Simulation summary

r2SCAN gives La4PtAgAu2 (R-3m) a V/N of 26.4 Å^3/atom.

r2SCAN gives Au3 Ge5 Sr2 (Ibam, #72) a V/N of 21.6 Å^3/atom.

r2SCAN gives Ca8 Mg1 (I4/mmm, #139) a V/N of 40.2 Å^3/atom.

r2SCAN predicts that P6 Pd4 Sr1 (C2/c, #15) has a V/N of 17.4 Å^3/atom.

r2SCAN predicts that Sc5ZrAl3 (P63/mcm) has a V/N of 21.1 Å^3/atom.

r2SCAN predicts that Au10 Bi1 Sr1 (Pmmm, #47) has a V/N of 21.1 Å^3/atom.

r2SCAN+rVV10 gives KGd2CuSe4 (Cmcm) a V/N of 25.7 Å^3/atom.

r2SCAN+rVV10 gives C₁₈H₁₃ClN₂O₂ (P-1, #2) a V/N of 9.6 Å^3/atom.

r2SCAN+U gives Cs2 O8 P2 V1 (Pnma, #62) a V/N of 17.9 Å^3/atom. Measurements on it find a volume of 17.62 Å³/atom (diffraction).

r2SCAN+rVV10 gives Ba2PtSb2 (C2/m) a V/N of 33.3 Å^3/atom.

r2SCAN predicts that FeNiAl2 (P4/mmm) has a V/N of 11.8 Å^3/atom.

r2SCAN gives Au3 La1 Pt2 (Imm2, #44) a V/N of 19.4 Å^3/atom.

r2SCAN gives Au1 Mg2 Pt1 Sc2 Zn2 (P-4m2, #115) a V/N of 17.4 Å^3/atom.

r2SCAN predicts that S4 Sc2 Ti1 (C2/m, #12) has a V/N of 19.8 Å^3/atom.

r2SCAN predicts that Ca3 H1 Li1 Sb2 (Pnma, #62) has a V/N of 24.1 Å^3/atom.

r2SCAN gives KBa3NbO6 (R-3c) a V/N of 17.4 Å^3/atom.